First-principles data

Q: What does DFT (PBEsol) give for TaNbO$_5$ (Pm)?
A: The volume per atom is 13.8 Å³/atom.

Q: What does DFT (PBE) give for MnFeNi2 (Pmmm)?
A: The volume per atom is 11.8 Å³/atom.

In the lab, unstrained CsPbBr3 (Pm-3m) shows a volume of 40.45 Å³/atom (diffraction).
Q: What does DFT (PBEsol) give for α-CsPbBr$_3$ (+1.5% biaxial strain in the (111) plane)?
A: The volume per atom is 40.7 Å³/atom.

Task: estimate the r²SCAN+rVV10 result for SnGe$_2$O$_6$ (C222).
Answer: volume per atom 18.1 Å³/atom

Task: estimate the MS2 result for In$_2$LiGe (F$\bar{4}$3m).
Answer: volume per atom 21.2 Å³/atom

Task: estimate the SCAN result for Ti$_3$Co$_3$GeSi$_2$ (P$\bar{6}$2m) (remark: doubtful).
Answer: volume per atom 12.9 Å³/atom

Task: estimate the DFT (PBEsol) result for Sc2Al3In3O12 (R3).
Answer: volume per atom 10.7 Å³/atom

In the lab, unstrained Cu (Fm-3m) shows a volume of 11.81 Å³/atom (diffraction).
Q: What does GFN1-xTB (tight binding) give for hcp Cu (P6$_3$/mmc) (+3% uniaxial strain along [11-20])?
A: The volume per atom is 14.1 Å³/atom.

Experiment gives LuTaO4 (P2/c) at ambient pressure a volume of 11.92 Å³/atom (diffraction).
Task: estimate the DFT (PBE) result for LuTaO$_4$ (P$\bar{4}$m2) (at 3 GPa).
Answer: volume per atom 11.2 Å³/atom

Q: What does DFT (PBEsol) give for TaSiC$_2$ (P3m1) (-1.2% biaxial strain in the (0001) plane)?
A: The volume per atom is 11.9 Å³/atom.

Task: estimate the SevenNet-l3i5+D3(BJ) (machine-learned potential) result for ordered AlP$_{0.5}$As$_{0.5}$ (R3m) (+1.5% uniaxial strain along [11-20]).
Answer: volume per atom 21.5 Å³/atom

Q: What does DFT (PBEsol) give for HfAl2 (Fd-3m)?
A: The volume per atom is 17.0 Å³/atom.

Q: What does DFT (PBEsol) give for LiCuBr$_2$ (Pmn2$_1$)?
A: The volume per atom is 23.0 Å³/atom.

Q: What does DFT (PBEsol) give for ordered Cd$_{0.25}$Zn$_{0.75}$O (P3m1)?
A: The volume per atom is 12.8 Å³/atom.

Task: estimate the WC result for MoSTe (F-43m).
Answer: volume per atom 21.9 Å³/atom

Task: estimate the r²SCAN+rVV10 result for ordered Hf$_{0.5}$Zr$_{0.5}$Ni$_3$ (P$\bar{6}$m2).
Answer: volume per atom 12.6 Å³/atom

Task: estimate the rigid-ion Morse (force field) result for Ca$_4$ZnO$_5$ (I4/mmm).
Answer: volume per atom 12.9 Å³/atom

Q: What does MACE-MPA-0+D3(BJ) (machine-learned potential) give for Ba$_2$PbSnO$_6$ (Fm$\bar{3}$m)?
A: The volume per atom is 15.2 Å³/atom.

Task: estimate the DFT (PBE) result for KRbSn2O3 (R-3m).
Answer: volume per atom 23.7 Å³/atom

Q: What does DFT (r2SCAN) give for In$_2$Ga$_3$Al$_3$N$_8$ (Pm) (-2% biaxial strain in the (001) plane)?
A: The volume per atom is 11.7 Å³/atom.

Q: What does SevenNet-l3i5 (machine-learned potential) give for RbLiSe (F$\bar{4}$3m)?
A: The volume per atom is 33.4 Å³/atom.

Task: estimate the DFT (LDA) result for VW$_2$N$_3$ (R32) (-2.4% biaxial strain in the (0001) plane).
Answer: volume per atom 9.1 Å³/atom

Measurements on Sr3P4 (Fdd2) find a volume of 25.90 Å³/atom (diffraction).
Q: What does DFT (PBE) give for Sr3P4 (Fdd2)?
A: The volume per atom is 26.6 Å³/atom.

As measured, unstrained Ta2O5 (Pmmm) has a volume of 12.73 Å³/atom (diffraction).
Q: What does PET-OMat-S (machine-learned potential) give for Ta$_2$O$_5$ (Pmmn) (+1.5% biaxial strain in the (001) plane)?
A: The volume per atom is 14.5 Å³/atom.

Task: estimate the PW91 result for PtAu (Pm$\bar{3}$m).
Answer: volume per atom 16.8 Å³/atom

Task: estimate the MACE-MPA-0 (machine-learned potential) result for Ce3InO (Pm-3m).
Answer: volume per atom 24.1 Å³/atom

Measurements on PtS (P42/mmc) find a volume of 18.36 Å³/atom (diffraction).
Task: estimate the DFT (r2SCAN) result for PtS (P4$_2$/mmc).
Answer: volume per atom 18.7 Å³/atom

Task: estimate the DFT (PBE) result for ordered PbS$_{0.2}$Te$_{0.8}$ (I4/mmm) (+0.75% biaxial strain in the (001) plane).
Answer: volume per atom 34.4 Å³/atom

In the lab, Li2CO3 (C2/c) shows a volume of 9.88 Å³/atom (diffraction).
Task: estimate the SevenNet-0 (machine-learned potential) result for zabuyelite (Li2CO3) (C2/c).
Answer: volume per atom 10.3 Å³/atom

Task: estimate the DFT (r2SCAN) result for MgLa$_2$WO$_6$ (R$\bar{3}$) (+1.2% biaxial strain in the (11-20) plane).
Answer: volume per atom 12.6 Å³/atom

Task: estimate the DFT (PBE) result for Tb$_2$Ni$_2$Cd (P4/mbm).
Answer: volume per atom 20.1 Å³/atom

In experiments on Cu2ZnSnS4 (I-4), the volume is 20.02 Å³/atom (293 K, diffraction).
Task: estimate the PET-OMat-S (machine-learned potential) result for stannite-type Cu$_2$ZnSnS$_4$.
Answer: volume per atom 20.3 Å³/atom